Simulation summary

formula & space group & case & theory & remark & result & experiment \\
\hline
YWN$_3$ & Pna2$_1$ & - & r2SCANh & without LO-TO splitting & highest zone-center phonon 990 cm⁻¹ & - \\
PbPtSe & Pca2$_1$ & - & r2SCAN+rVV10 & - & formation energy -0.45 eV per atom & - \\
Hg$_2$Hf$_7$O$_{16}$ & R$\bar{3}$ & - & HSE06 & - & calculated least direct gap 3.34 eV; calculated band gap with spin-orbit coupling 3.17 eV & - \\
InSiPS & Pmn2$_1$ & - & HSE06 & - & least vertical distance from the electrons' band to the next, near its edge, in HSE06, up to 5 eV 0.38 eV; limited density-of-states mass of the electrons in HSE06 0.54 mₑ & - \\
D019 Co3Pt & P63/mmc & (10-10) surface & r²SCAN & - & surface energy 2.10 J/m² & - \\
CsBaVSe$_4$ & Pnma & - & r²SCAN & - & bulk modulus 13 GPa & - \\
Hf$_2$O & P$\bar{3}$1m & (0001) slab & PBEsol & - & surface energy 1.72 J/m² & - \\
anduoite (RuAs$_2$) & - & - & r²SCAN & - & shear modulus 119 GPa; Young's modulus 288 GPa & - \\
BeGe4Te5 & P3m1 & - & r2SCAN+rVV10 & - & volume 26.6 Å³ per atom & - \\
Ba$_5$Nb$_2$O$_9$ & I4/mmm & - & HSE06 & - & volume 16.6 Å³ per atom & - \\
Na$_2$Pd$_5$P$_3$ & C2/c & - & r²SCAN & - & magnetic moment 0.00 μB per atom & - \\
In$_4$S$_3$ & Pnnm & - & r²SCAN & - & bulk modulus 30 GPa & - \\
Nb$_{17}$V$_6$Tc$_8$O$_{16}$ & P4mm & - & r²SCAN & - & magnetic moment 0.00 μB per atom & - \\
half-Heusler MnNiAs & - & (110) slab & r²SCAN & - & surface energy 1.41 J/m² & - \\
ordered K$_{0.75}$Na$_{0.25}$TaO$_3$ & R3m & - & r²SCAN & - & bulk modulus 189 GPa & - \\
Ba$_2$GaN$_2$ & I4/mmm & (105) slab & r2SCAN+rVV10 & - & work function 2.52 eV & - \\
HfNb6Mo5 & P3m1 & - & PBEsol & - & phonon-limited resistivity at 300 K along the best direction 12.25 μΩ cm; ratio of the highest to the lowest resistivity by direction 1.15; phonon-limited resistivity at 77 K by Ziman's formula 1.74 μΩ cm; rise of the phonon-limited resistivity with temperature at 300 K 0.369 % per K; Drude lifetime of the electrons at 300 K 9.3 fs; plasma energy in PBEsol 6.40 eV & - \\
Cr$_2$ZrVO$_6$ & R3 & - & r²SCAN & - & shear modulus 88 GPa; Young's modulus 232 GPa & - \\
Ga$_8$Ge$_2$As$_8$H$_9$Cl$_8$F & P3m1 & - & r2SCAN+rVV10 & - & formation energy -0.59 eV per atom & - \\
Ti3O5 & Cmc21 & - & r2SCAN+U & - & magnetic moment 0.00 μB per atom & - \\
Ru2MnGe & Fm-3m & - & r²SCAN & - & largest atomic moment 3.37 μB; magnetisation 0.00 T; size of the spin polarisation at Fermi level 0.00 %; lead of parallel spins over the best other order -77 meV per magnetic atom & ordered moment 3.8 μB (for Mn, neutron diffraction) \\
CuScO$_3$ & Pnma & - & r2SCAN+U & - & formation energy -2.19 eV per atom & - \\
NbIr$_2$B$_2$ & R3m & - & Meep, on r2SCAN & - & contrast of the mask's dense lines 93.4 %; mask's difference in best focus between two pitches 7.7 nm & - \\
Li4Cu2O & P4/nmm & - & r²SCAN & - & bulk modulus 69 GPa & - \\